Pb2CdSnTe4 (space group R3m), neutral Pb vacancy (site 1 of 2), 32-atom cell by HSE06 → calculated maximum gap around the Fermi energy 0.581 eV, calculated electronic gap between occupied and empty levels 0.171 eV
BaLa₂S₄ (space group Cmcm, No. 63), neutral Va_S defect (next to 3 La), 28 atoms per supercell by HSE06 (remark: doubtful: the moment doesn't fit the electron count, so bands are partly filled on this k-mesh) → calculated maximum gap around the Fermi energy 1.941 eV, calculated electronic gap between occupied and empty levels 0.000 eV, net μ_spin per cell 1 μ_B, highest spin magnetic moment among all atomic sites 0.052 μ_B
CdHg2Se3 (space group Cc), Sb substituting for Cd, 25% Sb by HSE06 → calculated maximum gap around the Fermi energy 0.706 eV, calculated electronic gap between occupied and empty levels 0.000 eV
elemental phosphorus (space group Amm2, No. 38), Se_P defect (site 4 of 4), on 1 of 24 sublattice sites by MS0 → calculated maximum gap around the Fermi energy 0.341 eV, calculated electronic gap between occupied and empty levels 0.000 eV; vs observed: undoped P (black phosphorus (orthorhombic), Cmce): band gap 0.33 eV (4.4 K, scanning tunneling spectroscopy)
ordered Sn₀.₀₆₂₅Si₀.₉₃₇₅ (space group Pmm2, No. 25) by HSE06 → calculated maximum gap around the Fermi energy 0.852 eV, calculated electronic gap between occupied and empty levels 0.852 eV
ordered In₀.₅Al₀.₅Sb (space group Pm, No. 6), Ga_In defect (site 3 of 3), on 1 of 12 sublattice sites by HISS → calculated maximum gap around the Fermi energy 1.660 eV, calculated electronic gap between occupied and empty levels 1.660 eV
strontium monofluorophosphate (space group P2₁/c, No. 14) by HSE06 → calculated maximum gap around the Fermi energy 7.433 eV, calculated electronic gap between occupied and empty levels 7.433 eV
Cd4Hg2Se5Te (space group Cm) by HISS+SOC → calculated maximum gap around the Fermi energy 0.930 eV, calculated electronic gap between occupied and empty levels 0.930 eV